Computed values

We ran DFT (LDA) on Te [Pm$\bar{3}$m] and found that its DOS near E$_{F}$ (about ±0.2 eV) is 0.545 states/eV per atom and its average electron speed at the Fermi level is 16.12 10⁵ m/s.
When ZrZn$_{3}$ [C2/m] (constrained to the ZrAl$_{3}$ lattice) is calculated with DFT (LDA), the DOS near E$_{F}$ (about ±0.2 eV) is 0.725 states/eV per atom.
We ran GFN1-xTB (tight binding) on Ge7C [P3m1] and found that its DOS near E$_{F}$ (about ±0.2 eV) is 0.130 states/eV per atom, its elastic stiffness coefficient c$_{11}$ is 109.2 GPa, its elastic stiffness coefficient c$_{12}$ is 100.7 GPa, its elastic stiffness coefficient c$_{13}$ is 58.08 GPa, its elastic stiffness coefficient c$_{33}$ is 158.6 GPa and its elastic stiffness coefficient c$_{44}$ is 24.05 GPa.
As measured, BaMn2P2 (ThCr2Si2-type tetragonal, I4/mmm) has an ordered moment of 4.2 μB (powder, for Mn, neutron diffraction). When BaMn2P2 [I4/mmm] is calculated with DFT-PBEsol, the DOS near E$_{F}$ (about ±0.2 eV) is 0.638 states/eV per atom, the spin polarization ratio near the Fermi energy is -38.31 %, the highest spin magnetic moment among all atomic sites is 1.442 μB, the ħω_p (directional average) is 3.027 eV, the in-plane Drude plasma frequency is 3.440 eV and the Drude plasma energy ħω_p along the c axis is 1.954 eV.